Experimentally, As4 S3 (Pnma) has a volume of 26.08 Å³/atom (diffraction). At the r2SCAN+D3(BJ) level, As4 S3 in No. 166 shows a mean atomic volume of 21 Å^3/atom.

At the PET-OMAD-S (machine-learned potential) level, C2 Cd1 Hf3 in No. 194 ((11-20) plane strained biaxially by +2.4%) shows a mean atomic volume of 16 Å^3/atom.

According to rVV10, Cd1 Se1 Sn1 Te1 in No. 38 has a mean atomic volume of 30 Å^3/atom.

According to PET-OMAD-S (machine-learned potential), In6AlSb7 in R3m has a mean atomic volume of 34 Å^3/atom.

At the rev-vdW-DF2 level, Ca1 I4 V1 in No. 10 shows a mean atomic volume of 35 Å^3/atom.

According to HSE06, MgHg4Zn3Te8 in P3m1 has a mean atomic volume of 33 Å^3/atom.

According to PBEsol, Au5 Zn3 in No. 123 (at p = 5 GPa) has a mean atomic volume of 15 Å^3/atom.

At the r²SCAN level, Ni2 Sb1 Sn1 in No. 187 shows a mean atomic volume of 17 Å^3/atom.

At the MACE-MPA-0 (machine-learned potential) level, Ca1 O8 Pd4 in No. 166 ((0001) plane strained biaxially by -3%) shows a mean atomic volume of 14 Å^3/atom.

According to r2SCAN+rVV10, Pt3MoTeSe7 in P3m1 (at 1 GPa) has a mean atomic volume of 21 Å^3/atom.

According to r²SCAN, Al8 Nb1 Ti3 in No. 8 (uniaxially strained by +2% along [010]) has a mean atomic volume of 16 Å^3/atom.

At the rev-vdW-DF2 level, Hf1 Sn1 Ta1 Te6 in No. 156 (uniaxially strained by -1.5% along [1-100]) shows a mean atomic volume of 29 Å^3/atom.

According to PET-OMat-S (machine-learned potential), La1 Pd1 in No. 62 has a mean atomic volume of 26 Å^3/atom.

At the PBEsol level, Ti4Ag3Au5 in I4mm shows a mean atomic volume of 17 Å^3/atom.

At the PET-MAD-S 1.6 (machine-learned potential) level, Sn2GeSi5 in Ima2 shows a mean atomic volume of 24 Å^3/atom.

At the r2SCAN+rVV10 level, AlP2N3 in P-3m1 shows a mean atomic volume of 12 Å^3/atom.

At the HSE06 level, Mg3TeSe2 in Immm (-2% biaxial strain in the (010) plane) shows a mean atomic volume of 22 Å^3/atom.

At the r²SCAN level, CsK2TlCl4 in P2/m shows a mean atomic volume of 34 Å^3/atom.

According to HSE06, Mn4 Ti5 W1 in No. 123 has a mean atomic volume of 14 Å^3/atom.

In the lab, B4 V3 (Immm) at ambient pressure shows a volume of 8.52 Å³/atom (diffraction). At the r2SCAN-L level, B4 V3 in No. 71 (at p = 2 GPa) shows a mean atomic volume of 8 Å^3/atom.

At the PBEsol level, As1 In6 N4 P1 in No. 156 (at p = 2 GPa) shows a mean atomic volume of 18 Å^3/atom.

According to PBEsol, Co2 Fe7 in No. 164 ((0001) plane strained biaxially by +1%) has a mean atomic volume of 11 Å^3/atom.

At the PBEsol level, Bi2 Ge2 Te5 in No. 1 (P1 configuration, 56% heteroatomic pairs) shows a mean atomic volume of 31 Å^3/atom.

At the PET-OMAD-S (machine-learned potential) level, Ge1 Mg2 N4 Si1 in No. 82 shows a mean atomic volume of 11 Å^3/atom.

At the PBEsol level, Al1 Nb1 Ru4 in No. 216 shows a mean atomic volume of 15 Å^3/atom.

According to PBEsol+D3(BJ), CaBeSbH in P3m1 has a mean atomic volume of 16 Å^3/atom.

At the optPBE-vdW level, Al4 Cu1 Nb5 in No. 123 shows a mean atomic volume of 17 Å^3/atom.

At the rev-vdW-DF2 level, ordered Ge₀.₈₇₅Si₀.₁₂₅C in No. 160 shows a mean atomic volume of 12 Å^3/atom.

Experimentally, PbSnO3 (Fd-3m) has a volume of 15.39 Å³/atom (diffraction). At the r2SCAN+rVV10 level, cubic perovskite PbSnO₃ shows a mean atomic volume of 13 Å^3/atom.

At the PET-MAD-S 1.6+D3(BJ) (machine-learned potential) level, C6 F4 S4 in No. 14 shows a mean atomic volume of 16 Å^3/atom.

According to r²SCAN, Ca1 Ir2 Sn7 in No. 139 has a mean atomic volume of 23 Å^3/atom.

According to CHGNet 0.3.0 (machine-learned potential), Fe1 O6 Ru1 Sb2 in No. 8 (uniaxially strained by -3% along [100]) (remark: doubtful: it relaxed to a cell whose proportions differ from the given one's by over 8%) has a mean atomic volume of 14 Å^3/atom.